Calculated properties

ordered CdSe₀.₂₅S₀.₂₅Te₀.₅ [Pm], -1.2% (001) biaxial strain by DFT-HSE06 -> calculated smallest direct gap 0.693 eV
K2TaNbO6 [P4/mmm], +3.6% shear strain between [100] and [001] by AM05 -> calculated smallest direct gap 1.932 eV
In5Ga3Se8 [C2], on the lattice of In5Ga3Te8 by HSE06@PBE -> calculated smallest direct gap 1.664 eV
Mg₃Cd₃S₄Se₂ [Cm] by AM05 -> calculated smallest direct gap 0.655 eV
Sc4GaN5 [I4/mmm] by SCAN -> calculated smallest direct gap 0.571 eV
AgPbLaTeO₆ [F4̄3m] by DFT-PBE -> calculated smallest direct gap 0.263 eV
ordered Hf₀.₅Zr₀.₂₅Ti₀.₂₅O₂ [P4̄2m], -2.4% (001) biaxial strain by DFT-r2SCAN -> calculated smallest direct gap 3.923 eV
W3MoS8 [P-6m2] by B3LYP -> calculated smallest direct gap 2.498 eV; vs experiment: Mo0.25W0.75S2 (alloy, P63/mmc): optical gap = 1.9 eV (1 layer, reflectance contrast at room temperature)
HfOS (hafnium oxysulfide) [P4̄m2] by GW (G₀W₀@PBEsol) -> calculated smallest direct gap 2.880 eV
KLaSn₂O₆ [P4/mmm] by DFT-PBE -> calculated smallest direct gap 1.791 eV
CdIn₄As₄S [R3m], using the CdGa₄As₄S cell parameters by DFT-PBEsol -> calculated smallest direct gap 0.254 eV
BaSrPb2O6 [Imm2] by PBE0@PBE -> calculated smallest direct gap 1.450 eV
GeSiN2O [Cm], -1% uniaxial strain along [100] by HSE06@PBE -> calculated smallest direct gap 4.948 eV
ZnO (zinc oxide) by HSEsol -> calculated smallest direct gap 2.286 eV; vs experiment: band gap = 3.34 eV
SrZnSn₂O₆ [R3], using the ZnCdSn₂O₆ cell parameters by DFT-PBE -> calculated smallest direct gap 1.738 eV
Bi3SbTe6 [R3m] by PBE+D3(BJ) -> calculated smallest direct gap 0.169 eV
SnO (tin monoxide), freestanding sheet by DFT-r2SCAN -> calculated smallest direct gap 3.651 eV
ordered RbKSe₁.₅S₁.₅ [Cm] by DFT-PBE -> calculated smallest direct gap 0.959 eV
ZrSi₂O₆ [C222] by PBE0@PBE -> calculated smallest direct gap 7.721 eV
rock-salt calcium sulfide, 1 GPa by GW (G₀W₀@LDA) -> calculated smallest direct gap 5.044 eV; vs experiment: CaS (Fm-3m) at ambient pressure: smallest direct gap = 5.3 eV
InTaS₂Se₂ [Pm], +1% (100) biaxial strain by GW (G₀W₀@PBE) -> calculated smallest direct gap 0.883 eV
Sn₂TiS₃Se₃, freestanding sheet by DFT-HSE06 -> calculated smallest direct gap 1.269 eV
LaScAl₂O₆ [R32] by GW (G₀W₀@PBEsol) -> calculated smallest direct gap 6.259 eV
NaBr₂F [P4/mmm] by PBEsol0 -> calculated smallest direct gap 2.528 eV